crystal, space group, system, theory, remark, result, lab value
C20H10N4O2, P-1, at 3 GPa, r2SCAN+rVV10, -, hole mass (harmonic mean over directions) 2.406 m_e, -
CuSrSeF, P4/nmm, -, DFT (LDA), -, volume 16.9 Å³/atom, volume = 18.25 Å³/atom (diffraction)
AuCeBaTe3, Cmcm, -, DFT-HSE06, -, largest spin moment on one atom 0.987 μB, -
AuZnPd2Pt4Mg8, P2/m, -, DFT-r2SCAN, -, density 9.447 g/cm³; mean distance to the nearest neighbour 2.716 Å; lattice constant a 7.796 Å; lattice constant b 4.460 Å; lattice constant c 7.798 Å; β of the conventional cell 109.9 °, -
CaSnO3, R-3, +0.75% shear strain between [0001] and [1-100], DD-r2SCANH, -, calculated smallest direct gap 6.327 eV, -
C7H5NO5, P-1, +1.6% biaxial strain in the (100) plane, r2SCAN+rVV10, -, "hole mass (harmonic mean over directions) 2.611 m_e; energy relative to the unstrained cell 0.312 meV/atom; mean in-plane stress, positive in tension 0.331 GPa", -
Sc2InGaO6, R3, +0.75% uniaxial strain along [11-20], DFT-r2SCAN, -, electron effective mass 0.43 m_e, -
Li4Nb4SO7, Cm, "+2.25% biaxial strain in the (001) plane, other dimensions held", DFT-PBEsol, -, calculated smallest direct gap 1.424 eV, -
VKF2Cl2, P4/mmm, -, MACE-MPA-0 (machine-learned potential), -, elastic constant C44 11.73 GPa; Poisson's ratio (Hill average) 0.292; longitudinal speed of sound in a polycrystal 5.532 km/s; transverse speed of sound in a polycrystal 2.998 km/s; elastic Debye temperature 354.9 K, -
PtPd3CoFe5, Pmm2, -, DFT-r2SCAN, -, volume 13.4 Å³/atom, -
Al5NiTaTi, P2, -, PET-OMat-S (machine-learned potential), -, shear modulus (Hill average) 67.87 GPa; Young's modulus (Hill average) 172.3 GPa; Poisson's ratio (Hill average) 0.270; longitudinal speed of sound in a polycrystal 6.121 km/s; transverse speed of sound in a polycrystal 3.438 km/s; elastic Debye temperature 459.1 K, -
Nb2O5, C2/m, +1.5% shear deformation between [001] and [010], DFT-PBEsol, -, energy relative to the unstrained cell 0.230 meV/atom; shear stress 0.278 GPa, -
Ga3NbTa4, I4/mmm, -, SG4, -, reflectance at 589 nm 57.06 %; refractive index at 589 nm 3.438; refractive index at 193 nm 1.820; extinction coefficient at 193 nm 2.472, -
brannerite-type ZnV2O6, C2/m, -, DFT-r2SCAN, doubtful, electron effective mass 1.70 m_e, -
VRb2I5Br, I4mm, -, SevenNet-0 (machine-learned potential), doubtful: it relaxed to a cell whose proportions differ from the given one's by over 8%, formation energy -1.12 eV/atom, -
Cr2Nb2Ti3, C2/m, -, MACE-MPA-0 (machine-learned potential), -, bulk modulus 135 GPa, -